{"compound": "MoWOF8", "space_group": "Cm", "method": "HSE", "largest single-site spin moment (m_max) [Bohr magnetons]": 1.033}
{"compound": "Ti3Rh2Ag", "space_group": "P4/mmm", "method": "r2SCAN+SOC", "largest single-site spin moment (m_max) [Bohr magnetons]": 0.778, "max. abs. orbital moment on a single atom [Bohr magnetons]": 0.008}
{"compound": "BaFeSO6", "space_group": "P312", "method": "TASK", "largest single-site spin moment (m_max) [Bohr magnetons]": 2.029}
{"compound": "rhombohedral BFO", "space_group": "R3c", "system": "-2% isotropic strain within the (10-10) plane", "method": "PBEsol+SOC", "largest single-site spin moment (m_max) [Bohr magnetons]": 3.613, "max. abs. orbital moment on a single atom [Bohr magnetons]": 0.025, "experiment": "BiFeO3 (R3c): ordered moment 3.9 μB (for Fe, give or take 0.2, including the spin that spreads onto neighbouring oxygen, at 5 K, by inelastic neutron scattering, on a single crystal)"}
{"compound": "VInSbF6", "space_group": "P3", "method": "LDA+U", "largest single-site spin moment (m_max) [Bohr magnetons]": 2.615}
{"compound": "SbFeO3", "space_group": "Pm", "method": "AM05", "remark": "not the ground state", "largest single-site spin moment (m_max) [Bohr magnetons]": 3.903}
{"compound": "FrCoF6", "space_group": "R-3", "method": "r2SCAN+rVV10", "largest single-site spin moment (m_max) [Bohr magnetons]": 1.454}
{"compound": "NaMoTl2F6", "space_group": "Fm-3m", "method": "GGA-PBEsol", "largest single-site spin moment (m_max) [Bohr magnetons]": 1.880}